Calculated properties

SrCaPb (Pnma) by hybrid DFT (HSE06) -> theoretical minimum direct energy gap 0.58 eV
AgZn2InSe4 (I-42m) by DFT (r2SCAN) -> modulus of rigidity (G) 20 GPa, Young modulus 55 GPa
Zr8Al (I4/mmm), (110) surface by DFT (r2SCAN) -> E_vac − EF 3.93 eV
NbRuSb half-Heusler by DFT (r2SCAN) -> theoretical Kane parameter Ep for the transition across the lowest direct bandgap 1.79 eV
Li8Pr7Ge10 (Cmmm) by r2SCAN, from the optical spectrum -> plasma frequency of the conduction electrons 1.94 eV
kagome iron monostannide by phonons alone in PBEsol, with the spins held in order, at 300 K -> phonon-limited electron mean free path at room temperature 5.3 nm, resistivity due to electron-phonon scattering at room temperature 29.66 μΩ·cm; vs expt.: resistivity = 75 μΩ cm (single crystal, along c, 295 K, low end of the abstract's range over current directions)
Au3Ta7O19 (P63/m) by the Bethe-Salpeter equation (on r2SCAN's bands) -> BSE binding energy of the lowest singlet exciton 0.228 eV, E(first non-dark singlet) − E(S1) 0.000 meV
Mn2Fe3Si (I4_1/amd) by DFT (r2SCAN) -> magnetic moment 0.00 μB per atom
antifluorite Mg2Ge (Fm-3m) by perturbation theory (r2SCAN) -> high-frequency dielectric constant used as input to AMSET 13.0
CuAsO3 (R-3) by DFT (r2SCAN) -> ΔEf -0.95 eV atom⁻¹
TmPdZn (P-62m) by DFT (r2SCAN) -> atomic volume 18.7 Å³ per atom
BaSnS2 (P21/c) by hybrid DFT (HSE06) -> theoretical minimum direct energy gap 2.44 eV; vs expt.: band gap = 2.4 eV (monoclinic)
MgCrF6 (R-3) by r2SCAN+U -> modulus of rigidity (G) 36 GPa, Young modulus 76 GPa
magnesium tetraphosphide (P2_1/c) by DFT (r2SCAN) -> bulk modulus B0 64 GPa
Ta2Mn (I4/mmm) by r2SCAN, for the best-conducting or the mean polarisation (remark: above a zero of ε1 at 0.99 eV that is too damped to count) -> first plasmon energy Ep (best-conducting or mean polarisation) 22.25 eV
Mn5Ge3 (P63/mcm) by r2SCAN+rVV10 -> theoretical band gap Eg 0.00 eV; vs expt.: band gap = 0 eV (metallic, no gap)